DFT results

- AuIn₃Pd in P2/m: BLYP calculated energy band gap 0.0 eV
- C₁₂H₁₂Br₂Cl₂AuN₂ in P1̄, uniaxially strained by -1.2% along [100]: HSE06+D3(BJ) calculated energy band gap 0.0 eV
- IrTi₂ in I4/mcm: PET-OMAD-S (machine-learned potential) (remark: without LO-TO splitting) highest-frequency Γ mode without LO–TO splitting 254 cm⁻¹
- C28H22O2S4 in P21/c, at 1.5 GPa: HSE06+D3(BJ) (remark: doubtful: the cell isn't fully relaxed) calculated smallest direct gap 1.896 eV, hole effective mass m_h* harmonically averaged over directions 1.258 m₀
- F₆SrW in Fm3̄m: PET-OMat-S (machine-learned potential) polycrystalline shear modulus in the Voigt-Reuss-Hill approximation 17.42 GPa, polycrystalline Young's modulus (Hill) 46.66 GPa, elastic modulus C11 126.3 GPa, elastic modulus C12 9.47 GPa, elastic modulus C44 5.28 GPa, polycrystalline Poisson's ratio ν (Hill average) 0.339
- zinc metasilicate (ZnSiO₃) in R3̄c: TASK calculated smallest direct gap 5.673 eV
- Mo₂O₈PbSr in I4̄, uniaxially strained by -0.8% along [001]: HSE06 length of lattice vector a 5.462 angstrom, c lattice constant 12.01 angstrom, calculated density 5.699 g/cm³, avg. NN distance r_NN 1.904 angstrom, d_min(Pb–first shell) 2.613 angstrom, largest Pb–ligand distance in the first coordination shell 2.663 angstrom
- C10H2I2O2S2 in P21/c, at 6 GPa: rVV10 volume 13 Å³/atom; vs expt.: C10H2I2O2S2 (P21/c) at ambient pressure: volume = 16.37 Å³/atom (93 K, diffraction)